Calculated properties

Y2Fe3Al (R-3m); r2SCAN; volume: 17.5 Å³ per atom
Ga7AlO12 (P-1); r2SCAN; bulk modulus: 185 GPa
Ce3Pt4 (R-3), without spin polarization; r2SCAN; density: 13.27 g/cm³; cohesive energy: 6.09 eV/atom; states at Fermi level: 1.706 per eV per atom
Ta4SiC2 (Cmcm); r2SCAN; ratio of the second-greatest to the greatest of the three principal plasma energies: 0.87; share of sunlight that a flat surface absorbs: 41 %; transmittance of daylight through a film 10 nm thick: 19 %; plasmonic quality −ε1/ε2 at 633 nm: 0.00; reflectance at 633 nm: 56 %; contrast of the reflectance between polarisations at 633 nm: 7 points
VB2O4 (P21/c), temperature: 300, grain: 50; Boltzmann equation in r2SCAN+U+rVV10 (remark: without scattering by spins); mean lattice thermal conductivity at 300 K by the Boltzmann equation in r2SCAN+U: 7.80 W/(m K); lattice thermal conductivity in its worst direction at 300 K by the Boltzmann equation in r2SCAN+U: 5.73 W/(m K); ratio of the best direction's lattice thermal conductivity to the worst's at 300 K by the Boltzmann equation in r2SCAN+U: 1.71; mean lattice thermal conductivity in r2SCAN+U with dispersion forces at 300 K in grains of 50 nm: 4.4 W/(m K)
Sc3CuAl3Si2 (P-62m), (20-21) surface; r2SCAN; surface energy: 1.45 J/m²
LaHf3N4 (R-3m); r2SCAN; density: 11.73 g/cm³; energy above competing phases: 21 meV/atom; cohesive energy: 7.11 eV/atom; states at Fermi level: 0.25 per eV per atom
HfMoZn4 (311) (F-43m); r2SCAN; surface energy: 1.97 J/m²
BaAgGa6 (100) (P4/mmm); r2SCAN; surface energy: 0.77 J/m²
Sc4AsTe3 (Cmmm); Eliashberg theory (on r2SCAN's linear response, with PBEsol's spin-orbit correction); Sommerfeld coefficient γ in r2SCAN, with any correction for spin-orbit coupling: 13.82 mJ/(mol K²); superconducting temperature by anisotropic Eliashberg theory in r2SCAN, with any correction for spin-orbit coupling: 0.0 K; electron-phonon coupling λ: 0.31; superconducting temperature by isotropic Eliashberg theory: 0.0 K; product of λ and the phonons' mean square energy in r2SCAN, with any correction for spin-orbit coupling: 107 meV²; logarithmic mean energy of the phonons that couple in r2SCAN, with any correction for spin-orbit coupling: 15.5 meV
2H delafossite copper aluminum oxide; Slack's formula on r2SCAN's elastic constants; lattice thermal conductivity at 300 K by Slack's formula: 13.4 W/(m K) [lab value: CuAlO2 (delafossite, R-3m): thermal conductivity 3.5 W/(m K) (298 K, bulk material)]
Sb4AsTe7 (P-3m1); r2SCAN, from the Fermi surface; mean plasma frequency: 2.51 eV
Pr3Cu4Si4 (Immm); r2SCAN; volume: 18.4 Å³ per atom
B-type samarium oxide; r2SCAN; energy of formation: -3.72 eV per atom [lab value: formation enthalpy -1823 kJ/mol (powder, 298.15 K, assessed combustion and solution calorimetry)]
Hf4N3 (R-3m); r2SCAN; logarithmic mean energy of the phonons that couple in r2SCAN: 25.6 meV; London penetration depth without defects in r2SCAN: 58 nm; coherence length without defects in r2SCAN: 178 nm; spread of the superconducting gap over the Fermi surface in r2SCAN: 67 %; product of λ and the phonons' mean square energy in r2SCAN: 792 meV²
LiPr2OsO6 (P21/c); Boltzmann equation in r2SCAN; share of the lattice thermal conductivity that is tunnelling between modes at 300 K by the Boltzmann equation in r2SCAN: 9.21 %; mean width of the phonons, as a share of their frequency, in r2SCAN at 300 K: 3.1 %
ScPtCu2 (Pmmn); r2SCAN; net moment: 0.00 μB per atom
AgCd2InS4 (Cm); MPB, on r2SCAN with the gap of HSE06; least pitch of two waveguides at 1310 nm: 1474 nm
Nb2Pd5Pt5 (C2/m); r2SCAN; energy of formation: -0.50 eV per atom
SrAgP (P63/mmc); HSE06; theoretical least direct gap: 0.89 eV
La2NiP2 (P63/mmc); PBEsol; volume: 21.6 Å³ per atom
ilmenite-type calcium stannate (10-17); r2SCAN+rVV10; surface energy: 1.27 J/m²
Sc3S (Cmcm); r2SCAN; density: 3.47 g/cm³; energy above competing phases: 71 meV/atom; cohesive energy: 4.75 eV/atom; states at Fermi level: 0.71 per eV per atom
ScVO3 (Ibca); r2SCAN+U; shear modulus: 87 GPa; Young's modulus: 228 GPa
MnVO3-II; r2SCAN; energy of formation: -2.35 eV per atom
Mg2ZrCu (I4/mmm); r2SCAN; net moment: 0.00 μB per atom
Cd2GeS4 (I-42m); HSE06; volume: 25.7 Å³ per atom
Mg2Sn2SbP3 (C2); r2SCAN+rVV10; density: 3.87 g/cm³; energy above competing phases: 55 meV/atom; cohesive energy: 3.33 eV/atom
In2GeS (I-42d); r2SCAN; density: 4.99 g/cm³; energy above competing phases: 16 meV/atom; cohesive energy: 3.25 eV/atom
molybdenum(III) oxide (Mo2O3) (R-3c); r2SCAN; free path beyond which half of the heat is carried at 300 K by the Boltzmann equation in r2SCAN: 72.8 nm; share of the heat-carrying phonons' scattering that is by four-phonon collisions at 300 K by the Boltzmann equation in r2SCAN: 0.9 %
chalcopyrite InGaP2; r2SCAN+rVV10; volume: 22.6 Å³ per atom
CdInAsS (Pca21); r2SCANh; net moment: 0.00 μB per atom